Calculated properties

Within SevenNet-0 (machine-learned potential), WTi2VO8 in Pmmm (remark: doubtful: it relaxed to a cell whose proportions differ from the given one's by over 8%; without LO-TO splitting) is found to have a top zone-centre optical mode of 745 cm⁻¹.
Within HSE03, tetragonal SrCaRu2O6 in P4/mmm, tetragonal (pressurized to 12 GPa) (remark: doubtful) is found to have a maximum local spin moment of 1.082 μ_B.
Ca2LaMn4O8 in Amm2 was studied in PBE+U, where its E_f equals -2.46 eV per atom.
trigonal Ga5BN4Sb2 in P3m1, trigonal was studied in r²SCAN+rVV10 (remark: doubtful: it includes the strain energy of another functional's geometry), where its E_f equals -0.26 eV per atom.
cubic Rh3O4 in Fd-3m, cubic (cell parameters taken from Co3O4) was studied in PET-OMat-S (machine-learned potential), where its stiffness matrix element C11 equals 355.1 GPa, its stiffness matrix element C12 equals 576.1 GPa and its stiffness matrix element C44 equals 96.23 GPa.
Within revTPSS, tetragonal CaMnSO2 in P4/mmm, tetragonal (pressurized to 4 GPa) is found to have a density of states N(E) averaged over approximately EF ± 0.4 eV of 0.231 states/eV per atom and a maximum local spin moment of 2.376 μ_B.
tetragonal ZnHgS2 in P4/mmm, tetragonal was studied in PBE, where its density of states N(E) averaged over approximately EF ± 0.2 eV equals 0.269 states/eV per atom and its ⟨vF⟩ equals 6.304 10⁵ m/s.
monoclinic IrRhPd2 in C2/m, monoclinic was studied in MACE-MPA-0 (machine-learned potential), where its bulk elastic modulus equals 238 GPa.
tetragonal KCoF3 (potassium cobalt trifluoride) in P4/mmm, tetragonal was studied in PET-OMat-S (machine-learned potential), where its V/N equals 14.0 Å3/atom. In experiments on KCoF3 (Pm-3m), the volume is 13.49 Å³/atom (diffraction).
rock-salt neodymium monosulfide (-2.4% strain applied along the [001] axis) was studied in CHGNet 0.3.0 (machine-learned potential), where its V/N equals 23.4 Å3/atom. When unstrained NdS (Fm-3m) is measured, the volume is 23.33 Å³/atom (diffraction).
monoclinic CaIn2C2 in P2/m, monoclinic was studied in PBE, where its density of states N(E) averaged over approximately EF ± 0.2 eV equals 0.289 states/eV per atom.
An atomically thin sheet of H2FeO2 (ε_biax = +1% in plane) was studied in r2SCAN, where its ionisation energy equals 1.34 eV.
tetragonal In (indium) in I4/mmm, tetragonal was studied in PBE, where its bulk elastic modulus equals 36 GPa. In experiments on it, the bulk modulus is 41.1 GPa (fct).
Within CHGNet 0.3.0 (machine-learned potential), pyrochlore lanthanum dititanate (+1% strain applied along the [110] axis) is found to have a V/N of 13.1 Å3/atom. As measured, unstrained La2Ti2O7 (P21) has a volume of 12.65 Å³/atom (diffraction).
tetragonal BaAl4Si3 in P4/mmm, tetragonal was studied in PET-MAD-S 1.6 (machine-learned potential), where its bulk elastic modulus equals 50 GPa.
cubic SnGeTe2 in Fd-3m, cubic was studied in PET-OMAD-S (machine-learned potential), where its E_f equals -0.19 eV per atom.